Computed values

We ran GGA-PBE on C6Nb2SrTa in #8 (-2.4% (010) biaxial strain) and found that its longest Sr–neighbour distance in the first coordination sphere is 2.774 Å and its lattice strain Δd/d0 of the (010) planes is 2.490 %.
We ran PET-MAD-S 1.6 (machine-learned potential) on HfZrN2 in C2/m (+3% uniaxial strain along [001], other dimensions held) and found that its ΔE vs. the undeformed cell is 15.00 meV/atom and its longitudinal stress in uniaxial tension (+) or compression (−) is 13.03 GPa.
When S3Se3Sn2Ti in #156 (-2.4% [1-100] uniaxial strain, lateral dimensions fixed) is calculated with PBE+D3(BJ) (remark: doubtful: the cells may differ in a second way, such as a distortion that only some of them made, so their differences needn't come from the stated change), the ΔE vs. the undeformed cell is 4.987 meV/atom.
As measured, LiNbO3 (R-3) has a volume of 11.26 Å³/atom (diffraction). When ilmenite LN is calculated with GGA-PBEsol, the volume per atom is 11.0 Å³ per atom.